Compound	Symmetry	Method	Remark	Result	experiment
LuHBr$_{2}$	P6$_{3}$/mmc	r2SCAN+D3(BJ)	without LO-TO splitting	top optical phonon 1171 cm⁻¹	-
Co$_{2}$LiSn	Fm-3m	DFT-PBEsol	-	lowest optical phonon at the zone centre (negative if imaginary) 200.8 cm⁻¹	-
BaCu$_{2}$Sn$_{2}$	C2/m	WC	-	density of states within about 0.2 eV of the Fermi level 0.492 states/eV per atom	-
Mo$_{2}$N	P-31m	PET-MAD-S 1.6 (machine-learned potential)	-	volume 12.1 Å³ per atom	Mo2N (I41/amd): volume = 11.76 Å³/atom (diffraction)